Calculated properties

double perovskite Sr2TmRuO6
functional: r2SCAN
average volume per atom: 13 Å³ per atom

Sr2RuIO6 [R-3]
functional: r2SCAN+rVV10
average volume per atom: 15 Å³ per atom

Dy2PdGeO6 [P21/c]
functional: r2SCAN
average volume per atom: 12 Å³ per atom

AgZn2InSe4 [P-3m1]
functional: r2SCAN+rVV10
average volume per atom: 23 Å³ per atom

AlZrF7 [P21/c], no spin
functional: r2SCAN+U+rVV10
average volume per atom: 11 Å³ per atom

B1 CeN
functional: r2SCAN
average volume per atom: 16 Å³ per atom
observed: volume = 15.73 Å³/atom (diffraction)

Ca3IrO5 [C2/c]
functional: r2SCAN
average volume per atom: 13 Å³ per atom

Mg3BeO4 [Cm]
functional: HSE06
average volume per atom: 9 Å³ per atom

B4CN4 [R-3c]
functional: r2SCAN
average volume per atom: 9 Å³ per atom

Sr3WP4 [Pbca]
functional: r2SCAN
average volume per atom: 28 Å³ per atom

SiTe3 [P-1], no spin
functional: r2SCAN+rVV10
average volume per atom: 35 Å³ per atom

Li7Au3Bi6 [I-43d]
functional: r2SCAN
average volume per atom: 22 Å³ per atom

NiHf2GeTe5 [R3m]
functional: r2SCAN+rVV10
average volume per atom: 26 Å³ per atom

AgZn5C3 [P1]
functional: r2SCAN
average volume per atom: 13 Å³ per atom

MgZrSe3 [Imma]
functional: r2SCAN
average volume per atom: 26 Å³ per atom

Pt8ReO4(PO4)(SO4)6 [P2]
functional: r2SCAN
average volume per atom: 14 Å³ per atom

Tl2Ba2GeSe5 [P21]
functional: r2SCAN
average volume per atom: 32 Å³ per atom

Sc2SeS2 [Fddd]
functional: r2SCAN+rVV10
average volume per atom: 22 Å³ per atom

La3Si3Sb [Cmcm]
functional: r2SCAN
average volume per atom: 27 Å³ per atom

SrBi5O9 [P1]
functional: r2SCAN+rVV10
average volume per atom: 17 Å³ per atom

ScTi2Mn [C2/m]
functional: r2SCAN
average volume per atom: 17 Å³ per atom

BNO4 [P2_12_12_1]
functional: r2SCAN+rVV10
average volume per atom: 12 Å³ per atom

anti-Ruddlesden-Popper Ca4Sb2O [I4/mmm]
functional: r2SCAN
average volume per atom: 26 Å³ per atom
observed: volume = 25.53 Å³/atom (diffraction)

FeRhGe [P-62m]
functional: r2SCAN
average volume per atom: 14 Å³ per atom

NiF4 [C2/m]
functional: r2SCAN+U+rVV10
average volume per atom: 11 Å³ per atom

Sr5CoP4 [P2_1/m]
functional: r2SCAN
average volume per atom: 28 Å³ per atom

ScRuMoO6 [P-42_1m]
functional: r2SCAN
average volume per atom: 11 Å³ per atom

Zn3HfS5 [Pnma]
functional: r2SCAN+rVV10
average volume per atom: 20 Å³ per atom

Ti2NbAl2 [P2_1/m]
functional: r2SCAN
average volume per atom: 16 Å³ per atom

Hf2Ga2N [P3]
functional: r2SCAN
average volume per atom: 15 Å³ per atom

WRe4OsC3 [Cmc2_1]
functional: r2SCAN
average volume per atom: 12 Å³ per atom

BiSbF [P2_1/c]
functional: r2SCAN+rVV10
average volume per atom: 25 Å³ per atom